Computed values

[r2SCAN] tetragonal Mn2CoAl [P4mm]: hydrostatic bulk modulus = 92.3 GPa
[r2SCAN+rVV10] InBi4 [C2/m]: hydrostatic bulk modulus = 29.0 GPa, universal anisotropy index = 14
[r2SCAN+U] orthorhombic Co6OF11 [Amm2]: hydrostatic bulk modulus = 119 GPa
[r2SCAN] orthorhombic MnNiAs2 [Pmn21]: hydrostatic bulk modulus = 71.3 GPa, universal anisotropy index = 0.94
[r2SCAN] B2 TiCo [Pm-3m]: hydrostatic bulk modulus = 160 GPa; vs measured: bulk modulus 154 GPa
[r2SCAN+rVV10] orthorhombic CuTiSn2S5 [Cmc21]: hydrostatic bulk modulus = 26.9 GPa, universal anisotropy index = 1.3
[r2SCAN+rVV10] monoclinic Cs3Bi2 [C2/c]: hydrostatic bulk modulus = 12.3 GPa
[r2SCAN] monoclinic La2TaMoN5 [P21]: hydrostatic bulk modulus = 89.4 GPa, universal anisotropy index = 0.64